DFT results

Ti₃Co₃SiGe₂ (P-62m) by revPBE => formation energy -0.64 eV/atom
GeSi2O6 (C222), -1% uniaxial strain along [001] by DFT (LDA) (remark: doubtful) => hole mass (harmonic mean over directions) 2.659 m_e
Hf₃Zr₄Pb (Pmm2) by DFT-PBE => density of states within about 0.2 eV of the Fermi level 0.969 states/eV per atom
antifluorite dipotassium oxide by LDA (VWN) => electron effective mass 0.38 m_e
marcasite-type osmium diantimonide, uniaxial strain ∥ [100]: -1% by GLLB-SC => electron effective mass 0.69 m_e
Rb₂Co₆O₇ (Pnnm) by PBE+U => largest spin moment on one atom 2.640 μB
2H-CuAlO2 (P63/mmc), -3.6% biaxial strain in the (0001) plane, other dimensions held by rigid-ion Morse (force field) (remark: without LO-TO splitting) => highest zone-center phonon 1036 cm-1 [expt.: unstrained CuAlO2 (rhombohedral delafossite, R-3m): highest zone-centre phonon = 767.2 cm⁻¹ (Raman spectroscopy)]
Bi₄P (I4/mmm) by DFT-PBE => volume 28.5 Å³/atom